Calculated properties

Sr₄GeSeCl₂ in P2/m
functional: PBE0
absorption edge at α = 10 μm⁻¹: 2.018 eV
optical reflectivity at a wavelength of 589 nm: 23.53 %
RI at 589 nm: 2.757
k (589 nm): 0.555
RI at 193 nm: 1.819
k (193 nm): 1.130

Al₄GaN₄As in I-4m2, +3% uniaxial strain along [001]
functional: PET-MAD-S 1.6 (machine-learned potential)
V/N: 12.6 Å^3/atom

NbIr₂ in C2/m
functional: MACE-MPA-0 (machine-learned potential)
remark: without LO-TO splitting
highest Γ-point phonon frequency: 197 cm^-1

Bi₂Te₃O₁₀ in C2/c, -1.5% biaxial strain in the (001) plane
functional: r2SCAN
reciprocal of the direction-averaged inverse hole effective mass: 1.616 m_0
E_strain: 1.921 meV/atom
average in-plane normal stress (+ tensile, − compressive): -1.001 GPa

ZrNi₄Au₄ in I4/mmm
functional: PET-OMat-S (machine-learned potential)
stiffness matrix element C44: 60.33 GPa
Hill-averaged Poisson ratio: 0.363
v_L (polycrystal): 4.091 km/s
transverse wave speed c_T in a polycrystalline solid: 1.898 km/s
θ_D^el: 257.7 K

AgNi₂VS₄ in P-42m, +1% biaxial strain in the (001) plane
functional: v2-sregTM
remark: doubtful: the average over energy may be far from the value at the Fermi level itself, and can even change the other way
DOS within ~0.2 eV of E_F: 0.593 states/eV per atom

SrCa2YTe4 in P2/m
functional: PBEsol
wavenumber of the lowest-lying optical phonon at the Brillouin zone centre (negative if imaginary): 53.68 cm^-1

V2Re2Mo3 in C2/m
functional: PET-MAD-S 1.6 (machine-learned potential)
shear modulus (VRH average): 84.26 GPa
Hill Young's modulus E_H: 221.7 GPa
Hill-averaged Poisson ratio: 0.316
v_L (polycrystal): 5.035 km/s
transverse wave speed c_T in a polycrystalline solid: 2.614 km/s
θ_D^el: 355.9 K

Cr₇Se₈ in C2/m
functional: r2SCAN
net spin moment: 1.69 μB per atom

YO₂ in Fm-3m
functional: r2SCAN
V/N: 13.2 Å^3/atom
measured: YO2 (P21/c): volume = 17.16 Å³/atom (diffraction)

Sc4AuNi2Zn in R-3m
functional: LDA
calculated bandgap energy: 0.00 eV

BiSeBr in P6₃mc
functional: r2SCAN+D3(BJ)
ΔH_f: -0.72 eV/atom